DFT results

Compound & Symmetry & Case & Theory & Remark & Result & measured \\
\hline
Li₇NbO₆ & R3 & - & DFT (PBEsol) & - & G_Hill 58.66 GPa; isotropic Young's modulus in the Voigt–Reuss–Hill (VRH) scheme 146.7 GPa; elastic constant C11 162.0 GPa; elastic constant C12 61.89 GPa; elastic constant C13 63.81 GPa & - \\
Li₃Al₂Sb₂ & C2/m & - & LAK & - & average DOS within approximately ±0.2 eV of the Fermi level 0.230 states/eV per atom & - \\
tetragonal potassium hexafluoroantimonate & P4₂/mcm & at 10 GPa & PBEsol+D3(BJ) & - & reciprocal of the direction-averaged inverse hole effective mass 4.037 m₀ & - \\
ScInN₂ & C2/m & +0.75% biaxial strain in the (001) plane & MACE-MPA-0 (machine-learned potential) & - & E_strain 1.594 meV per atom; half-trace of the in-plane stress tensor (compression negative) 2.745 GPa & - \\
Ta₂NbN₃ & P-6 & - & revPBE & - & average DOS within approximately ±0.2 eV of the Fermi level 0.102 states/eV per atom & - \\
CoPtGeSi & Pm & - & DFT (PBE) & - & electronic density of states at the Fermi level N(E_F) 0.203 states/eV per atom & - \\
Fe₇Co & Immm & +1% biaxial strain in the (001) plane, other dimensions held & DFT (PBEsol) & - & average DOS within approximately ±0.2 eV of the Fermi level 0.820 states/eV per atom; degree of spin polarisation around E_F 33.98 %; maximum local spin moment 2.526 Bohr magnetons; E_strain 3.287 meV per atom; half-trace of the in-plane stress tensor (compression negative) 4.714 GPa & - \\
In₂GaAs₃ & P6₃mc & - & DFT (PBE) & - & volumetric mass density 5.237 g/cm^3; mean nearest-neighbour (NN) spacing 2.586 angstrom; length of lattice vector a 4.263 angstrom; c lattice constant 21.12 angstrom & - \\
MoWSSe₃ & P3m1 & -1.5% uniaxial strain along [0001] & GFN1-xTB (tight binding) & doubtful: it relaxed to a cell whose proportions differ from the given one's by over 8% & calculated bandgap energy 0.80 eV & - \\
Sr₂OsGaO₆ & Fm-3m & - & DFT (PBEsol) & not the ground state & magnetic moment per atom 0.28 μB per atom & - \\
lithium selenate (Li₂SeO₄) & Cmcm & - & DFT (PBEsol) & - & calculated bandgap energy 3.48 eV & - \\
dicobalt carbide (Co₂C) & Pnnm & +2.4% biaxial strain in the (001) plane & PET-OMAD-S (machine-learned potential) & - & average volume per atom 9.0 Å³/atom & unstrained Co2C (Pnnm): volume = 9.38 Å³/atom (diffraction) \\
Cu₂ScAlO₄ & P-3m1 & - & DFT (PBE) & without LO-TO splitting & maximum zone-center phonon frequency (no LO-TO splitting) 732 cm⁻¹ & - \\
SnS2 & Fd-3m & - & DFT-LDA & doubtful: it includes the strain energy of another functional's geometry & ΔE_f -0.51 eV per atom & SnS2 (P-3m1): formation enthalpy = -153.6 kJ/mol (298 K) \\
Pt2PdNiSi4 & Pm & - & MACE-MPA-0 (machine-learned potential) & - & lowest zone-centre optic mode frequency (negative when imaginary) 56.21 cm⁻¹ & - \\
W₂S₃Se & - & isolated sheet & DFT (PBE) & doubtful & ionization potential 5.34 eV & - \\